Task: estimate the PET-OMat-S (machine-learned potential) result for Fe2Co3Pt (Cmmm) ((001)-plane biaxial strain: -1%).
Answer: energy relative to the unstrained cell 0.662 meV/atom and mean in-plane stress, positive in tension -0.758 GPa

Task: estimate the MEAM (force field) result for MnFe3 (Cmmm).
Answer: volume 11.9 Å³ per atom

Task: estimate the WC result for ScS (scandium monosulphide) (Fm-3m) (lattice fixed to that of LaS).
Answer: elastic constant C44 17.54 GPa and Poisson's ratio (Hill average) 0.042

Task: estimate the PBE result for ScTaC2 (P63/mmc) ((11-20)-plane biaxial strain: +1%).
Answer: density of states within about 0.2 eV of the Fermi level 0.160 states/eV per atom, energy relative to the unstrained cell 3.306 meV/atom and mean in-plane stress, positive in tension 4.571 GPa

Task: estimate the PBEsol result for InGa2AlAs4 (P-4m2) ([100] axis strained uniaxially by -1.2%).
Answer: lowest optical phonon at the zone centre (negative if imaginary) 50.42 cm⁻¹

Task: estimate the rev-vdW-DF2 result for SnReS4 (P3m1).
Answer: volume 20.5 Å³ per atom

Q: What does PBE give for Mg2CdPI2Cl (P4/mmm) ([001] axis strained uniaxially by -2%)?
A: The mean transverse strain is 0.408 %.

Q: What does optB88-vdW give for W2Ta2Ge3Si5 (Pm)?
A: The volume is 15.2 Å³ per atom.

Task: estimate the PET-OMat-S (machine-learned potential) result for CrFeIr4Ge2 (R-3m).
Answer: elastic constant C11 245.1 GPa, elastic constant C12 271.2 GPa, elastic constant C13 150.9 GPa, elastic constant C33 191.5 GPa and elastic constant C44 -35.63 GPa

Q: What does PBEsol give for BiAlAsSb (R3m)?
A: The density of states within about 0.2 eV of the Fermi level is 0.515 states/eV per atom and the mean Fermi velocity is 9.684 10⁵ m/s.

Q: What does vdW-DF-cx give for La2FeAlO6 (P4/mmm) (at 20 gigapascals)?
A: The density of states within about 0.2 eV of the Fermi level is 0.261 states/eV per atom and the spin polarisation near the Fermi level is -62.68 %.

Q: What does PBE give for Sr2TiNbS6 (P4/mmm)?
A: The volume is 22.4 Å³ per atom.

Q: What does PBEsol+D3(BJ)+SOC give for rock-salt HgS (Fm-3m)?
A: The density of states within about 0.2 eV of the Fermi level is 0.437 states/eV per atom and the mean Fermi velocity is 6.085 10⁵ m/s.

Task: estimate the GW (G0W0@PBE) result for Si3Ge2Sn (P3m1).
Answer: calculated smallest direct gap 0.627 eV

Q: What does SevenNet-l3i5 (machine-learned potential) give for CaH12O6I2 (P321)?
A: The elastic constant C44 is 8.25 GPa, the Poisson's ratio (Hill average) is 0.286, the longitudinal speed of sound in a polycrystal is 3.226 km/s, the transverse speed of sound in a polycrystal is 1.767 km/s and the elastic Debye temperature is 252.0 K.

Task: estimate the PBE result for diamond cubic elemental silicon.
Answer: Poisson's ratio (Hill average) 0.217, Vickers hardness (empirical estimate) 9.351 GPa, longitudinal speed of sound in a polycrystal 8.725 km/s, transverse speed of sound in a polycrystal 5.244 km/s and elastic Debye temperature 628.8 K
When Si (Fd-3m) is measured, the Poisson's ratio is 0.28 (cubic), the microindentation hardness is 11.27 GPa, the longitudinal speed of sound is 8430 m/s, the transverse speed of sound is 5420 m/s, or 5.42 km/s (average value) and the Debye temperature is 645 K (cubic, single crystal).

Q: What does PBE give for Ga3PAsSb (Cm) (remark: doubtful: the gap is so narrow that the bands may be crossed or inverted)?
A: The calculated band gap is 0.10 eV.

Task: estimate the PBEsol result for LaYO3 (lanthanum yttriate) (P3m1).
Answer: lowest optical phonon at the zone centre (negative if imaginary) 119.6 cm⁻¹, mean electronic relative permittivity 4.709, long-wavelength refractive index (mean over directions) 2.170 and birefringence (extraordinary less ordinary index) -0.042

Task: estimate the PBE result for HfZrNbN3 (I4mm) ((001)-plane biaxial strain: +1.6%).
Answer: density of states within about 0.2 eV of the Fermi level 0.371 states/eV per atom, energy relative to the unstrained cell 11.18 meV/atom and mean in-plane stress, positive in tension 9.515 GPa

Task: estimate the RPBE result for Ti4IrCu3 (P4/mmm) (remark: without LO-TO splitting).
Answer: highest zone-center phonon 275 cm⁻¹

Task: estimate the LDA result for InAlN2 (Pmc21).
Answer: volume 12.5 Å³ per atom

Q: What does PBEsol give for NiZn (R-3m) (initial symmetry C2/m) (remark: doubtful: it includes the strain energy of another functional's geometry)?
A: The energy relative to the CsCl type structure is 106.5 meV/atom.

Q: What does MACE-MPA-0 (machine-learned potential) give for NaLiBi2O6 (R3) (remark: without LO-TO splitting)?
A: The highest zone-center phonon is 561 cm⁻¹.

Q: What does optB88-vdW give for PdSe2 (Pa-3)?
A: The volume is 20.6 Å³ per atom.
When PdSe2 (Pbca) is measured, the volume is 21.20 Å³/atom (diffraction).